Calculated properties

Within HISS, orthorhombic AlGaNP (space group Pmc2_1) is found to have a computed smallest direct gap of 1.601 eV.

The (111) surface of Pt3O4 (space group Pm-3n) (4.8 Å film) was studied in HSE06 hybrid DFT (remark: doubtful), where its computed smallest direct gap equals 0.350 eV.

A (100) film of CuAsSe2 (about 8 Å thick (on the ordered crystal's own axes), with Bi for the outermost As) was studied in HSE06 hybrid DFT, where its computed smallest direct gap equals 1.149 eV.

A 2D sheet of orthorhombic tungsten molybdenum sulfide (WMoS4) (space group Cmm2) (4L) was studied in HSE06+D3(BJ), where its computed smallest direct gap equals 2.160 eV. Experiment gives bulk Mo0.5W0.5S2 (alloy, 2H, P63/mmc) a smallest direct gap of 1.94 eV (80 K, reflectance spectroscopy).

Within HSE06+D3(BJ), HfZrS2Se2 (space group Pm) is found to have a computed smallest direct gap of 1.485 eV and a hole mass (harmonic mean over directions) of 0.323 m_e.

Within DFT-LDA, the (10-10) surface plane of rhombohedral Ba2NF (space group R-3m) (3.4 Å thin film) (remark: doubtful: the gap is so narrow that the bands may be crossed or inverted) is found to have a computed smallest direct gap of 0.626 eV.

Within HSE06 hybrid DFT, the (010) surface plane of orthorhombic BiAl2SbO8 (space group Cmmm) (9.8 Å thin film) is found to have a computed smallest direct gap of 2.323 eV.

The (001) surface of CaMgGe (space group Pnma) (12.4 Å film) was studied in r²SCAN+rVV10, where its computed smallest direct gap equals 0.194 eV.

tetragonal indium gallium arsenide (In4GaAs5) (space group I-4m2) was studied in r²SCAN+D3(BJ)-ATM (remark: doubtful: the gap is so narrow that the bands may be crossed or inverted), where its computed smallest direct gap equals 0.135 eV. Experimentally, In0.8Ga0.2As (alloy, zinc blende, F-43m) has a band gap of 0.52 eV (film, 300 K, photoluminescence).

The (110) surface plane of cubic AlNaCs2F6 (6.1 Å thin film) was studied in HSE06 hybrid DFT, where its computed smallest direct gap equals 6.938 eV.

Within DFT-LDA, a 2D sheet of rhombohedral GeRhTe3 (space group R-3) (3L) is found to have a computed smallest direct gap of 0.624 eV.

Within GW (G0W0 from r²SCAN), a 2D sheet of monoclinic HgTeSe2 (space group C2/m) (5L) is found to have a computed smallest direct gap of 1.295 eV.

Within r²SCAN+D3(BJ), monoclinic Pt2HfS2Se4 (space group C2/m) is found to have a computed smallest direct gap of 1.262 eV.

tetragonal cesium gold bromide (Cs5AuBr4) (space group I4/mmm) was studied in HSE06 hybrid DFT, where its computed smallest direct gap equals 3.306 eV and its hole mass (harmonic mean over directions) equals 0.949 m_e.

vacancy-ordered double perovskite Cs2TeCl6 was studied in DFT (PBEsol), where its computed smallest direct gap equals 2.763 eV.

The (110) surface plane of cubic calcium titanium fluoride (CaTiF6) (space group Fm-3m) (11.6 Å thin film) was studied in HSE12s, where its computed smallest direct gap equals 6.487 eV.